C3Nb2Zr2 in C2/m, no. 12 was studied in r²SCAN, where its cell length a equals 10.96 Å, its unit-cell parameter b equals 3.273 Å, its lattice parameter c equals 5.547 Å, its calculated density equals 6.952 g/cc, its average nearest-neighbor distance ⟨d_NN⟩ equals 2.208 Å and its conventional-cell β equals 104.0 degrees.
Within HSE06+D3, ordered In0.5Al0.5S0.25Te0.75 in P3m1, no. 156 is found to have a cell length a of 4.085 Å, a lattice parameter c of 17.50 Å, a calculated density of 4.587 g/cc, an average nearest-neighbor distance ⟨d_NN⟩ of 2.647 Å, a shortest center-to-vertex distance in the S coordination polyhedron of 2.574 Å and a longest S–neighbour distance in the first coordination sphere of 2.574 Å.
Ag2Au5V in I4/mmm, no. 139 was studied in r²SCAN, where its cell length a equals 4.126 Å, its lattice parameter c equals 16.14 Å, its calculated density equals 15.13 g/cc and its average nearest-neighbor distance ⟨d_NN⟩ equals 2.865 Å.
Within HSE, CaRhO6Br in P312 (-1.2% biaxial strain in the (0001) plane) is found to have a cell length a of 4.951 Å, a lattice parameter c of 5.086 Å, a calculated density of 4.904 g/cc, a shortest center-to-vertex distance in the Ca coordination polyhedron of 2.359 Å, a longest Ca–neighbour distance in the first coordination sphere of 2.359 Å and a relative change in the (0001) interplanar spacing of 1.050 %.
Within GGA-PBEsol, UPt2In in I4/mmm (+1% biaxial strain in the (001) plane) is found to have a cell length a of 4.808 Å, a lattice parameter c of 6.669 Å, a calculated density of 16.01 g/cc, an average nearest-neighbor distance ⟨d_NN⟩ of 2.925 Å, a shortest center-to-vertex distance in the U coordination polyhedron of 2.925 Å and a longest U–neighbour distance in the first coordination sphere of 2.925 Å.
Within HSE, rhombohedral double perovskite Ba2BiO6Sb (biaxially strained by -1% in the (0001) plane) is found to have a cell length a of 6.007 Å, a lattice parameter c of 14.86 Å, a calculated density of 7.527 g/cc, an average nearest-neighbor distance ⟨d_NN⟩ of 2.172 Å, a shortest center-to-vertex distance in the Ba coordination polyhedron of 2.734 Å and a longest Ba–neighbour distance in the first coordination sphere of 2.734 Å. Measurements on unstrained Ba2BiO6Sb (R-3) find a = 6.059, c = 14.781 Å (diffraction).
Within HSE06+D3, Cl4Si in I-43m, no. 217 (under 0.5 GPa pressure) is found to have a cell length a of 6.888 Å, a calculated density of 1.727 g/cc, an average nearest-neighbor distance ⟨d_NN⟩ of 2.013 Å, a shortest center-to-vertex distance in the Cl coordination polyhedron of 2.013 Å, a longest Cl–neighbour distance in the first coordination sphere of 2.013 Å and a relative volume change of -10.96 %. In the lab, Cl4Si (phase not stated) at ambient pressure shows a density of 1.9 g/cm³ (176 K).
Fe3Ni2 in P4/mmm, no. 123 was studied in GGA-PBEsol, where its cell length a equals 2.444 Å, its lattice parameter c equals 18.11 Å, its calculated density equals 8.748 g/cc and its average nearest-neighbor distance ⟨d_NN⟩ equals 2.444 Å.
Cl6OSTi in P-1, no. 2 (biaxially strained by -3% in the (001) plane) was studied in r2SCAN+D3(BJ), where its cell length a equals 5.965 Å, its unit-cell parameter b equals 7.414 Å, its lattice parameter c equals 10.97 Å, its calculated density equals 2.424 g/cc, its average nearest-neighbor distance ⟨d_NN⟩ equals 2.033 Å and its shortest center-to-vertex distance in the S coordination polyhedron equals 1.461 Å. Experimentally, Cl6OSTi (P-1) has a = 6.179, b = 7.675, c = 10.714 Å (140 K, X-ray diffraction, on the paper's own axes).
Within r²SCAN, B20 CoSi in P2_13, no. 198 is found to have a cell length a of 4.383 Å, a calculated density of 6.864 g/cc, an average nearest-neighbor distance ⟨d_NN⟩ of 2.293 Å, a shortest center-to-vertex distance in the Co coordination polyhedron of 2.293 Å and a longest Co–neighbour distance in the first coordination sphere of 2.696 Å. Measurements on it find a = 4.444 Å (cubic chiral B20 (FeSi type), single crystal, 300 K, single-crystal X-ray diffraction) and a density of 6.506 g/cm³ (FeSi type).
Within HSE, Mg2V2O7 in P-1 (-1% uniaxial strain along [010]) is found to have a cell length a of 4.926 Å, a unit-cell parameter b of 5.373 Å, a lattice parameter c of 10.68 Å, a calculated density of 3.282 g/cc, an average nearest-neighbor distance ⟨d_NN⟩ of 1.743 Å and a shortest center-to-vertex distance in the V coordination polyhedron of 1.613 Å. In the lab, Mg2V2O7 (triclinic, P-1) shows a = 4.93, b = 5.42, c = 10.679 Å (powder XRD, on the paper's own axes). In the lab, unstrained Mg2V2O7 (triclinic, P-1) shows a density of 3.26 g/cm³ (from X-ray cell).
Within r²SCAN, In5N2Sb3 in Imm2, no. 44 (-1.6% uniaxial strain parallel to [010]) is found to have a cell length a of 3.486 Å, a unit-cell parameter b of 24.14 Å, a lattice parameter c of 5.613 Å, a calculated density of 6.801 g/cc, an average nearest-neighbor distance ⟨d_NN⟩ of 2.472 Å and a shortest center-to-vertex distance in the N coordination polyhedron of 2.133 Å.
C2H3AgClN in P2_1/m, no. 11 (under 3 GPa pressure) was studied in HSE06+D3, where its cell length a equals 3.665 Å, its unit-cell parameter b equals 5.963 Å, its lattice parameter c equals 8.922 Å, its calculated density equals 3.166 g/cc, its average nearest-neighbor distance ⟨d_NN⟩ equals 1.384 Å and its shortest center-to-vertex distance in the Ag coordination polyhedron equals 2.036 Å.
AuIn2Ti3 in P4/mmm, no. 123 (biaxially strained by -1.5% in the (001) plane) was studied in r²SCAN, where its cell length a equals 2.935 Å, its lattice parameter c equals 12.54 Å, its calculated density equals 8.766 g/cc, its average nearest-neighbor distance ⟨d_NN⟩ equals 2.886 Å, its shortest center-to-vertex distance in the In coordination polyhedron equals 2.935 Å and its longest In–neighbour distance in the first coordination sphere equals 3.002 Å.
Nb4GaS8 in F-43m was studied in r²SCAN, where its cell length a equals 10.03 Å, its calculated density equals 4.599 g/cc, its average nearest-neighbor distance ⟨d_NN⟩ equals 2.365 Å, its shortest center-to-vertex distance in the Ga coordination polyhedron equals 2.301 Å and its longest Ga–neighbour distance in the first coordination sphere equals 2.301 Å. In the lab, it shows a = 9.985 Å (293 K, diffraction).
C24H56BiI9N4 in P-1, no. 2 was studied in HSE (remark: doubtful: the cell may not be fully relaxed), where its cell length a equals 8.773 Å and its lattice parameter c equals 14.54 Å. As measured, it has a = 8.535, b = 10.204, c = 14.076 Å (290 K, X-ray diffraction, on the paper's own axes).
Within HSE, Ba3O9SrTa2 in P6_3/m, no. 176 (biaxially strained by +2.4% in the (0001) plane) is found to have a cell length a of 6.222 Å, a lattice parameter c of 15.11 Å, a calculated density of 6.593 g/cc, an average nearest-neighbor distance ⟨d_NN⟩ of 2.147 Å, a shortest center-to-vertex distance in the Ta coordination polyhedron of 1.903 Å and a longest Ta–neighbour distance in the first coordination sphere of 2.134 Å. In the lab, unstrained Ba3O9SrTa2 (P63/m) shows a = 6.078, c = 15.336 Å (diffraction).
N in P6_3/mmc, no. 194 (biaxially strained by -1% in the (0001) plane) was studied in HSE06+D3, where its cell length a equals 3.630 Å, its calculated density equals 1.091 g/cc, its average nearest-neighbor distance ⟨d_NN⟩ equals 1.102 Å, its shortest center-to-vertex distance in the N coordination polyhedron equals 1.102 Å and its longest N–neighbour distance in the first coordination sphere equals 1.102 Å. In the lab, unstrained N (β, P63/mmc) shows a = 4.05, c = 6.604 Å (below -210.00 °C). In the lab, unstrained N2 (β, hexagonal, P63/mmc) shows a density of 0.995 g/cm³ (X-ray).
Cd2Hg3SnTe6 in Cm, no. 8 (under 4 GPa pressure) was studied in r²SCAN, where its cell length a equals 14.08 Å, its unit-cell parameter b equals 4.238 Å, its lattice parameter c equals 12.02 Å, its calculated density equals 8.775 g/cc, its average nearest-neighbor distance ⟨d_NN⟩ equals 2.964 Å and its shortest center-to-vertex distance in the Sn coordination polyhedron equals 2.979 Å.
Within r²SCAN, LuO3Y in Pnma, no. 62 (biaxially strained by -1.5% in the (100) plane) is found to have a cell length a of 5.926 Å, a unit-cell parameter b of 8.142 Å, a lattice parameter c of 5.501 Å, a calculated density of 7.804 g/cc, an average nearest-neighbor distance ⟨d_NN⟩ of 2.183 Å and a shortest center-to-vertex distance in the Lu coordination polyhedron of 2.168 Å.
Within HSE, ScAgV2O7 in C2 (-1.6% uniaxial strain along [100]) is found to have a cell length a of 7.206 Å, a unit-cell parameter b of 8.715 Å, a lattice parameter c of 4.972 Å, a calculated density of 4.014 g/cc, an average nearest-neighbor distance ⟨d_NN⟩ of 1.787 Å and a shortest center-to-vertex distance in the Ag coordination polyhedron of 2.348 Å.
Na4O5U in I4/m, no. 87 (+1.5% uniaxial strain parallel to [001]) was studied in r²SCAN, where its cell length a equals 7.449 Å, its lattice parameter c equals 4.702 Å, its calculated density equals 5.219 g/cc, its average nearest-neighbor distance ⟨d_NN⟩ equals 2.177 Å, its shortest center-to-vertex distance in the O coordination polyhedron equals 2.019 Å and its longest O–neighbour distance in the first coordination sphere equals 2.368 Å. In the lab, unstrained Na4O5U (I4/m) shows a = 7.557, c = 4.641 Å.
B2C2Y in P4/mbm, no. 127 was studied in r²SCAN, where its cell length a equals 5.337 Å, its lattice parameter c equals 3.584 Å, its calculated density equals 4.377 g/cc and its average nearest-neighbor distance ⟨d_NN⟩ equals 1.753 Å. Experimentally, it has a = 5.351, c = 3.561 Å (powder X-ray diffraction).
Within r²SCAN, Cu5Ge in C2/m is found to have a cell length a of 8.098 Å, a unit-cell parameter b of 3.692 Å, a lattice parameter c of 5.125 Å, a calculated density of 8.964 g/cc, an average nearest-neighbor distance ⟨d_NN⟩ of 2.519 Å and a conventional-cell β of 109.3 degrees.